Within r2SCAN+SOC, the Ti_Hf defect (14-fold site) in tetragonal Hf3P [I-4, #82] (8.33% Ti) is found to have a density of states within about 0.4 eV of the Fermi energy of 0.644 states/eV per atom. The O_Se defect in kawazulite (Bi2Te2Se) (1 in 7) was studied in r2SCAN+rVV10, where its calculated largest gap near EF equals 0.469 eV and its calculated ε(lowest unoccupied) − ε(highest occupied) equals 0.469 eV. Experimentally, undoped Bi2Te2Se (tetradymite, rhombohedral, R-3m) has a band gap of 0.26 eV (powder, 300 K, diffuse reflectance FT-IR). The neutral Au_i defect in monoclinic RbK3Au2P2 [Pm, #6] (32-atom cell) was studied in r2SCAN+D3(BJ), where its calculated largest gap near EF equals 1.165 eV and its calculated ε(lowest unoccupied) − ε(highest occupied) equals 0.000 eV. Within PBEsol, the (100) facet of tetragonal SrMgTiPt2 [I-4m2, #119] (6.4 Å film) is found to have a workfunction of 3.53 eV. Within PBEsol+DMFT, the (11-20) facet of rhombohedral Co2Al5 [R-3m, #166] (4.1 Å film) is found to have a largest paramagnetic-state d-shell local moment at long times of 0.850 Bohr magnetons, a max. d-shell μ_inst of 1.516 Bohr magnetons and a m*/m_band of 2.904. rhombohedral TiVWFe9 [R3m, #160] was studied in PBEsol, where its V/N equals 11.1 Å3/atom. Within AM05, the (100) facet of orthorhombic Ag2ClBr [Fmm2, #42] (5.6 Å film) is found to have a conduction band minimum below the vacuum level of 3.76 eV. orthorhombic Zn8SeTe7 [Pmm2, #25] was studied in TASK, where its median of the optical transition energies equals 5.877 eV. Within PBEsol, rhombohedral MgNi2In4 [R-3m, #166] is found to have a V/N of 20.3 Å3/atom. The neutral Te_Sn defect (next to 6 Te) in trigonal HfSnS2Te2 [P3m1, #156] (36-atom cell) was studied in rev-vdW-DF2, where its density of states within about 0.4 eV of the Fermi energy equals 0.312 states/eV per atom. monoclinic TiPtSe4 [C2/m, #12] was studied in rVV10, where its ΔEf equals -0.68 eV/atom. Within MACE-MPA-0 (machine-learned potential), a neutral Au vacancy (site 3 of 3) in NiAu5Cu6 [Cmmm] (36-atom cell, from the pure elements) is found to have a defect formation enthalpy ΔHf of 0.88 eV.